Calculated properties

* zircon-type TaBO4: r²SCAN, at 300 K with vibrations equilibrium volume at 300 K (r2SCAN + phonons) 8.92 Å3/atom [lab value: volume = 8.82 Å³/atom (diffraction)]
* Th3SbAs3 (P213): r²SCAN+rVV10, at 300 K with vibrations equilibrium volume at 300 K (r2SCAN + phonons) 26.43 Å3/atom
* Bi8 Na19 O40 Sm13 (P1, no. 1): r²SCAN+rVV10, at 300 K with vibrations equilibrium volume at 300 K (r2SCAN + phonons) 14.99 Å3/atom
* t-ZrO2: r²SCAN, at 300 K with vibrations equilibrium volume at 300 K (r2SCAN + phonons) 11.45 Å3/atom [lab value: volume = 11.16 Å³/atom (diffraction)]